Simulation summary

Within SevenNet-l3i5 (machine-learned potential), Ag4Co (I4/m) is found to have a lowest zone-center optical phonon frequency (negative if imaginary) of 70.27 cm⁻¹. Li2CdGeSe2Te2 (C2) was studied in vdW-DF3-opt2, where its m_e* equals 0.15 m_0. Within r2SCAN, PtNiSi2 (Pmn21) is found to have a V/N of 13.6 Å³ per atom. La2PTe (P4/mmm) was studied in r2SCAN, where its ρ_0λ within the basal plane equals 20.91 10⁻¹⁶ Ω m² and its (ρλ)_c equals 22.67 10⁻¹⁶ Ω m². Y4Te3Se5 (Fmm2) was studied in PET-MAD-S 1.6 (machine-learned potential), where its E_form equals -1.62 eV atom⁻¹. Within HSE06, intermetallic Zr2TiAu (P42/mmc) (remark: doubtful: it includes the strain energy of another functional's geometry) is found to have an E_form of -0.30 eV atom⁻¹. AgIn3As2Se2 (P-4m2) was studied in r2SCAN+SOC, where its V/N equals 28.3 Å³ per atom. Within PBEsol0+SOC, CdHg2ZnS4 (I-42m) is found to have a theoretical minimum direct band gap of 1.989 eV. Pb3Sn3S2Se4 (P-3m1) was studied in SG4 (remark: doubtful: the k-points may have missed a band edge, or a crossing of bands), where its theoretical bandgap equals 0.35 eV. Ru2Si (ruthenium silicide) (Fm-3m) was studied in r2SCAN, where its E_form equals -0.14 eV atom⁻¹. Within HSE06, Al3BP4 (Amm2) is found to have a theoretical bandgap of 1.70 eV. Within optB88-vdW, Ge3C (P3m1) is found to have a V/N of 18.1 Å³ per atom. Sn2Ge5Pb (R3m) was studied in HSE06, where its V/N equals 28.1 Å³ per atom. Within PBEsol, BaSrCu2S2F2 (P4mm) is found to have a static ε_r of 13.5. InSb3P2As2 (Cm) was studied in r2SCAN (remark: doubtful: it relaxed to a cell whose proportions differ from the given one's by over 8%), where its V/N equals 29.2 Å³ per atom. Within LDA, MgZnCd2Te4 (Pm) is found to have a V/N of 31.8 Å³ per atom. Within AM05+SOC, intermetallic NiCu (Pm-3m) is found to have a DOS near E_F (about ±0.2 eV) of 1.916 states/eV per atom, a mean carrier speed at the Fermi energy of 1.664 10⁵ m/s and a highest spin moment of any atom of 0.016 μB. La2AsTe (R3m) was studied in PBEsol, where its V/N equals 30.8 Å³ per atom. Within PET-MAD-S 1.6 (machine-learned potential), ZnInF6 (zinc indium fluoride) (R-3) is found to have a C44 of 37.37 GPa, a Hill-averaged Poisson ratio of 0.164, an isotropic aggregate V_P of 3.567 km/s, a transverse sound velocity v_t of the polycrystalline aggregate of 2.261 km/s and a Debye temperature from elastic constants of 315.8 K. Be2SSe (P-4m2) (P = 4.5 GPa) was studied in PBEsol on HSE06 bands+SOC (remark: doubtful), where its directionally averaged electron mobility at 300 K equals 896.0 cm²/(V s), its 300 K electron mobility parallel to the basal plane equals 759.9 cm²/(V s), its c-axis component of the electron mobility tensor at 300 K equals 1168 cm²/(V s), its p-type carrier mobility at 300 K (orientational average) equals 334.6 cm²/(V s), its mobility of holes parallel to the basal plane at T = 300 K equals 355.8 cm²/(V s) and its μ_h (∥ c, 300 K) equals 292.2 cm²/(V s). Ga3In2P4Sb (Imm2) was studied in PET-MAD-S 1.6 (machine-learned potential), where its lowest zone-center optical phonon frequency (negative if imaginary) equals 44.05 cm⁻¹. Within r2SCAN, intermetallic Mg2Zn3Al (R-3m) is found to have a length of lattice vector a of 5.208 Å, a lattice constant c of 12.77 Å, a ρ of 4.513 g/cm³ and a mean NN distance of 2.754 Å. Within PBEsol, ZnS (P3m1) (+2% biaxial strain in the (11-20) plane, other dimensions held) is found to have a static ε_r of 9.5. In the lab, unstrained ZnS (F-43m) shows a static permittivity of 8.9 (300 K, oscillator fit to infrared reflectivity). Ca2ScNbO6 (Fm-3m) was studied in N12 (remark: doubtful), where its orientationally averaged effective hole mass (harmonic average) equals 1.339 m_0.